Computed values

Compound & Symmetry & Case & Method & Remark & Result & experiment \\
\hline
trigonal Pb$_2$CdSnSe$_4$ & P3m1 & - & LDA & doubtful: it includes the strain energy of another functional's geometry & E$_{form}$ -0.3 eV atom⁻¹ & - \\
monoclinic MoTlOCl$_4$ & C2 & uniaxial strain ∥ [001]: +2% & HSE06 & - & theoretical energy band gap 1.7 eV & - \\
tetragonal Ti$_2$GeAs$_3$ & P-4m2 & - & PET-MAD-S 1.6 (machine-learned potential) & - & E$_{form}$ -0.6 eV atom⁻¹ & - \\
tetragonal BaTiO$_3$ & P4mm & shear strain of +3.6% between the [100] and [001] directions & HSE06 & - & theoretical direct gap E$_g$,dir 4.083 eV; strain energy E$_s$ 4.103 meV/atom; shear stress σ$_s$ 3.552 GPa & unstrained BaTiO3 (P4mm): smallest direct gap 3.05 eV (298 K, optical absorption) \\
C5H3I2N & Fmm2 & - & BEEF-vdW & - & V/N 19 A^3/atom & volume 16.30 Å³/atom (148 K, diffraction) \\
orthorhombic CuGeO3 & Pmma & +1.5% shear strain between [001] and [100] & HSE06+D3(BJ) & - & largest local spin magnetic moment μ$_{spin}$ 0.754 Bohr magnetons & - \\
TaAg2Al5 & I4/mmm & - & HSE06 & - & bulk modulus B 99 GPa & - \\
6H-ZnS & P6$_3$mc & uniaxial strain ∥ [11-20]: -3% & PBEsol & - & theoretical energy band gap 2.0 eV & unstrained ZnS (6H, P63mc): band gap 3.84 eV \\
monoclinic C$_2$H$_7$ClN$_4$O$_5$ & P2$_1$/c & - & rVV10 & without LO-TO splitting & ω$_{max}$(Γ) 3513 cm⁻¹ & - \\
tetragonal Ag$_2$GaAsSe$_4$ & I-4 & - & r²SCAN & - & effective mass of electrons 0.48 m_0 & - \\
rhombohedral Pt$_2$Au$_3$ & R-3m & at 4 GPa & PBEsol & - & density of states N(E) averaged over approximately E$_F$ ± 0.2 eV 0.443 states/eV per atom & - \\
hexagonal CrS & P6$_3$/mmc & in the CrSe lattice & vdW-DF-cx & - & theoretical energy band gap 0.0 eV & - \\